Computed values

## yttrium orthoniobate in P-1, no. 2
SevenNet-0 (machine-learned potential) results
elastic Debye temperature θD: 359.6 K

## delta′-NbN in P63/mmc, started as P63/mmc
r2SCAN results
elastic Debye temperature θD: 764.8 K
measured: NbN (hexagonal epsilon-NbN, P63/mmc): Debye temperature = 738 K (ceramic, 300 K, from elastic constants, ultrasonic interferometry)

## ordered In0.5Al0.5P in P3m1, no. 156
r2SCAN results
elastic Debye temperature θD: 390.4 K

## InGa2P3 in P63mc, no. 186
PBE results
elastic Debye temperature θD: 365.7 K